Simulation summary

r²SCAN gives Sr2TiZrO6 (P4/mmm, #123) (remark: doubtful) an electron band mass of 0.73 m₀.

PET-OMat-S (machine-learned potential) gives Hg2SSe (P3m1) a cell volume per atom of 29 Å3/atom.

PBE0 gives BST50 (Cm, #8) (under biaxial strain of +4.5% in the (001) plane) a computed lowest direct band-gap energy E_dir of 5.254 eV. In the lab, BaSrTi2O6 (alloy, Pm-3m) shows a smallest direct gap of 3.96 eV (film, optical transmittance).

GGA-PBEsol gives VNi2Si (Fm-3m, #225) a min. optical phonon freq. at Γ (imag. as negative) of 142.4 1/cm.

GGA-PBEsol gives SnSi3O8 (C2, #5) (under biaxial strain of +3% in the (001) plane) a unit cell dimension a of 7.434 Å, a lattice constant b of 7.394 Å, a c-axis length of 7.242 Å, a mass density of 2.761 g/cm3, a nearest-neighbor distance averaged over all atoms of 1.650 Å and a shortest bond length from O to its first coordination sphere of 1.616 Å.

GGA-PBE gives Sn4Ge3 (C2/m, #12) (under biaxial strain of -1.2% in the (010) plane) (remark: doubtful) an elastic strain energy of 1.285 meV atom⁻¹.

rev-vdW-DF2 predicts that GeSiCSn (P3m1, #156) has a density of states N(E) averaged over approximately E_F ± 0.4 eV of 0.172 states/eV per atom.

PET-OMAD-S+D3(BJ) (machine-learned potential) predicts that HfZrCl8 (P2, #3) (under biaxial strain of +1.5% in the (001) plane) has a cell volume per atom of 26 Å3/atom.

PET-OMAD-S (machine-learned potential) gives W3Mo4 (R3m) a min. optical phonon freq. at Γ (imag. as negative) of 130.2 1/cm.

PET-MAD-S 1.6 (machine-learned potential) predicts that Ba2TiSnO6 (P4mm, #99) (under biaxial strain of +0.5% in the (001) plane) has an elastic strain energy of 0.685 meV atom⁻¹ and an average in-plane normal stress (+ tensile, − compressive) of 1.597 GPa.

rVV10 gives SnPbGe2Se4 (Pm) (+0.75% biaxial strain in the (001) plane) a unit cell dimension a of 4.557 Å, a lattice constant b of 4.180 Å, a c-axis length of 11.62 Å, a mass density of 5.904 g/cm3, a nearest-neighbor distance averaged over all atoms of 2.731 Å and a shortest bond length from Se to its first coordination sphere of 2.583 Å.

SCAN predicts that InGaAl2O6 (R3) (-1.2% biaxial strain in the (0001) plane) has a computed lowest direct band-gap energy E_dir of 3.885 eV.

MACE-MPA-0 (machine-learned potential) predicts that MgHgSeTe (R3m, #160) (uniaxially strained by -3% along [1-100]) has a min. optical phonon freq. at Γ (imag. as negative) of 36.32 1/cm.

GGA-PBEsol gives NbZrN2 (P-6m2, #187) a heat of formation of -1.6 eV per atom.

GGA-PBE predicts that Hg3Bi (Fm-3m, #225) has a cell volume per atom of 28 Å3/atom.

PBE+D3(BJ) predicts that AgTi3Se6 (P-3m1, #164) has a cell volume per atom of 20 Å3/atom.